Computed values

According to SevenNet-0 (machine-learned potential), CaSnS2 in R-3m, no. 166 has a bulk elastic modulus of 52 GPa.
According to LAK, RuNiCu2 in P4/mmm, no. 123 has a magnetic moment per atom of 0.73 μB/atom.
At the PBE+U level, Cd2CoGe2O7 in P-42_1m, no. 113 shows an average volume per atom of 14.5 Å³/atom.
At the DFT (PBEsol) level, lithium indium diselenide (LiInSe2) in Pna2_1, no. 33 (-2% (010) biaxial strain) shows a length of lattice vector a of 7.079 Å, a b lattice parameter of 8.616 Å, a length of lattice vector c of 6.681 Å, a calculated density of 4.560 g/cm^3, a nearest-neighbor distance averaged over all atoms of 2.522 Å and a minimum first-shell distance around In of 2.580 Å. As measured, LiInSe2 (Pna21) has a = 7.195 Å (powder X-ray diffraction, on the paper's own axes). As measured, unstrained LiInSe2 (orthorhombic, Pna21) has a density of 4.47 g/cm³.
At the rev-vdW-DF2 level, SnZnS2 in R3m, no. 160 (-2.4% (0001) biaxial strain) shows an average volume per atom of 23.9 Å³/atom.
At the DFT (r2SCAN) level, CaSrRu2O6 in Imm2, no. 44 shows an electronic density of states near the Fermi level (within about 0.2 eV) of 0.299 states/eV per atom, a spin polarization around the Fermi energy of -99.91 % and a highest spin magnetic moment among all atomic sites of 1.465 μB.
According to DFT (PBE), Co2WTeO8 in P2, no. 3 has a ⟨dNN⟩ (Te site, 6-fold coordination) of 1.993 Å.
At the DFT (r2SCAN) level, Mg2Co3O5 in Imm2, no. 44 shows an average volume per atom of 11.5 Å³/atom.